When SiSe2 (Ibam) is measured, the volume is 28.25 Å³/atom (diffraction).
Task: estimate the r²SCAN result for silicon diselenide (SiSe2) (space group P42/nmc).
Answer: cell volume per atom 25.7 Å³ per atom

Task: estimate the r²SCAN result for Al5 La1 O12 Y2 (space group I41/acd).
Answer: cell volume per atom 11.2 Å³ per atom

Measurements on BaCo2(AsO4)2 (R-3) find a volume of 13.08 Å³/atom (293 K, diffraction).
Task: estimate the r²SCAN result for BaCo2(AsO4)2 (space group R-3).
Answer: cell volume per atom 13.1 Å³ per atom

Q: What does r²SCAN give for ordered In1.5Al0.5F3 (space group Immm)?
A: The cell volume per atom is 17.8 Å³ per atom.